MACE-MPA-0 (machine-learned potential) run on Al8Fe4Hf [I4/mmm], at 5 gigapascals finished: bulk modulus = 159 GPa
LDA run on Hf3S2Se10Sn3 [Cm] finished: calculated band gap = 0.00 eV
PET-OMAD-S (machine-learned potential) run on Ti3TaNb2GeSi2 [Ima2] finished: arithmetic mean of the Voigt and Reuss shear moduli = 77.46 GPa, Hill Young's modulus EH = 200.7 GPa, maximum phonon frequency at Γ (simulation cell) = 410.9 1/cm, configurational energy (Amm2 ordering taken as zero) = 0.112 meV per atom, isotropic Poisson ratio (VRH) = 0.295, polycrystalline longitudinal sound velocity = 5.962 km s⁻¹
r²SCAN run on TiPt2Al5 [I4/mmm], -1.2% uniaxial strain along [100] finished: mean atomic volume = 15.0 Å³/atom
PET-MAD-S 1.6 (machine-learned potential) run on Pb3Se2SnTe2 [R3m] finished: formation energy from the elements = -0.53 eV atom⁻¹
SevenNet-0 (machine-learned potential) run on Co2Sn3 [P-3m1] finished: formation energy from the elements = -0.02 eV atom⁻¹
HSE06 run on Ga5Al2Sb7 [I-4m2], -2.4% uniaxial strain along [001] finished: calculated band gap = 0.96 eV
mBEEF run on Hg2Ge2PAs3 [P1] (remark: doubtful: it includes the strain energy of another functional's geometry) finished: configurational energy relative to the ordered C2 structure containing 50% unlike pairs = 1.003 meV per atom
rev-vdW-DF2 run on demicheleite-(Br) (BiBrS), (010) plane strained biaxially by +2.4% (remark: doubtful) finished: mh* (harmonic average over directions) = 1.109 mₑ
r²SCAN run on HgPb3Se2Te2 [R3m] finished: mean atomic volume = 30.9 Å³/atom
MS2 run on FePtAuCu [I-4m2] finished: mean atomic volume = 14.0 Å³/atom
PET-OMat-S (machine-learned potential) run on Al3Ni4Ta [P4/mmm] finished: lowest zone-center optical phonon frequency (negative if imaginary) = 89.44 1/cm
HSE06 run on BeCdGeP4Sn [I-4], constrained to the BeCdSnSiP4 lattice finished: average nearest-neighbour interatomic distance = 2.292 angstrom, mean Ge-site bond distance (CN = 4) = 2.344 angstrom
HSE12s run on GeMn2 [P63/mmc], AFM, alternating (11-20) planes finished: calculated band gap = 0.00 eV
rSCAN run on LaO6RbV2 [Fm-3m] (remark: doubtful: it includes the strain energy of another functional's geometry) finished: formation energy from the elements = -2.85 eV atom⁻¹
r2SCAN+rVV10 run on Co3Fe3Pd2 [P3m1], constrained to the Co3Pd2Ge3 lattice finished: magnetization M = 1.95 μ_B/atom
HSE06 run on LaCu3O4 [Pm-3n], at 12 GPa finished: density of electronic states g(E) within roughly 0.4 eV on either side of the Fermi level = 0.293 states/eV per atom
DD-RSH-CAM run on C2H14F4O5SZr [P-1] finished: calculated band gap = 9.09 eV
r²SCAN run on F6HgRe [R-3] (remark: doubtful: it includes the strain energy of another functional's geometry) finished: formation energy from the elements = -1.92 eV atom⁻¹
PBEsol run on ErNaTe2 [R-3m] finished: formation energy from the elements = -1.23 eV atom⁻¹
rVV10 run on C18H16N2O4 [P-1] finished: calculated minimum direct band gap = 2.569 eV
HSE06 run on rhombohedral LaAlO3 [R-3c], -1% biaxial strain in the (10-10) plane finished: calculated minimum direct band gap = 5.207 eV, E_strain = 3.121 meV per atom, average in-plane normal stress (+ tensile, − compressive) = -4.429 GPa; vs expt.: unstrained LaAlO3 (R-3c): band gap 5.6 eV (single crystal, optical measurement)
LDA run on ZnO2 [Pa-3], +2% uniaxial strain along [110] finished: calculated band gap = 2.14 eV; vs expt.: ZnO2 (Pa-3): band gap 4.6 eV (nanostructure, optical absorption)
G0W0+BSE run on orthorhombic-I O2Zr [Pbca], (001) plane strained biaxially by +1.6% finished: refractive index at 589 nm including excitonic effects = 2.281; vs expt.: unstrained O2Zr (phase not stated): refractive index 2.05 (at 525 nm, approximate, for 500-550 nm)
PBEsol run on Cu4PtAl5 [P4/mmm] finished: lowest zone-center optical phonon frequency (negative if imaginary) = 66.87 1/cm
r2SCAN+D4 run on C6H3F3 [C2/c], at 1.5 gigapascals finished: mean atomic volume = 9.7 Å³/atom; vs expt.: C6H3F3 (C2/c) at ambient pressure: volume 11.65 Å³/atom (233 K, diffraction)
r²SCAN run on Al4CoIrPt2 [Cmmm] finished: formation energy from the elements = -0.88 eV atom⁻¹
PBEsol+DMFT run on Co3FeNi2Pt2 [P-4m2], at 4 gigapascals finished: calculated band gap = 0.00 eV
SevenNet-l3i5 (machine-learned potential) run on L21 CuNi2Sn, +1.5% uniaxial deformation along [001] finished: E_strain = -0.236 meV per atom, uniaxial stress σ (positive in tension) = -0.410 GPa
HSE06 run on AgGaSe2 [Ibam] (remark: doubtful: it relaxed to a cell whose proportions differ from the given one's by over 8%) finished: calculated band gap = 2.39 eV; vs expt.: AgGaSe2 (I-42d): band gap 1.81 eV (298 K, direct)
r²SCAN run on CsAgS3 [C2/c], +1% biaxial strain in the (001) plane finished: mean atomic volume = 28.9 Å³/atom
r²SCAN run on CoFe4NiPt6 [P4/mmm] finished: calculated band gap = 0.00 eV